First-principles data

Pd₆Sn₄Sr (P6̄m2) was studied in r2SCAN+rVV10, where its atomic volume equals 19.4 A^3/atom.

Within full matrix elements in PBEsol, on HSE06's bands, KMgP (P4/nmm) is found to have a full-matrix-element electron mobility of 210 cm2/V·s and a hole mobility calculated with full matrix elements of 12 cm2/V·s.

Within r2SCANh, rock salt barium telluride is found to have a calculated energy band gap of 2.48 eV.

Within r2SCAN+rVV10, cuprous oxide (Pn3̄m) is found to have a shear modulus G of 6 GPa and a modulus of elasticity of 18 GPa. When Cu2O (Pn-3m) is measured, the shear modulus is 10.35 GPa (cuprite) and the Young's modulus is 30.12 GPa.

LiNa₁₂Tl₆ (R3̄) was studied in r2SCAN+rVV10, for the best-conducting or the mean polarisation, where its E_pl of the lowest plasmon mode (best-conducting or average polarization) equals 8.74 eV.

the AgGaS₃Zn (010) surface (Cm) was studied in r2SCAN, where its surface energy equals 0.41 J/m2.

The (130) surface of Zr3GaO (Cmcm) was studied in r2SCAN, where its surface energy equals 1.57 J/m2.

Within r2SCAN, dinickel silicide (P6̄2m) is found to have an atomic volume of 10.7 A^3/atom. Experimentally, Ni2Si (P63/mmc) has a volume of 10.51 Å³/atom (diffraction).

Within r2SCAN+rVV10, Cu2In2Se3S (C2) is found to have a shear modulus G of 24 GPa and a modulus of elasticity of 64 GPa.

Within r2SCAN, Cu₂NpS₅Sr₂ (C2/m) is found to have a calculated minimum direct energy gap of 0.94 eV and a calculated band-gap energy (incl. SOC) of 0.67 eV.

Bi₂MnSc₆ (P6̄2m) was studied in r2SCAN, where its atomic volume equals 23.8 A^3/atom.

Within r2SCAN, ordered CdSe₀.₅S₀.₅ (P3m1) is found to have a shear modulus G of 16 GPa and a modulus of elasticity of 43 GPa.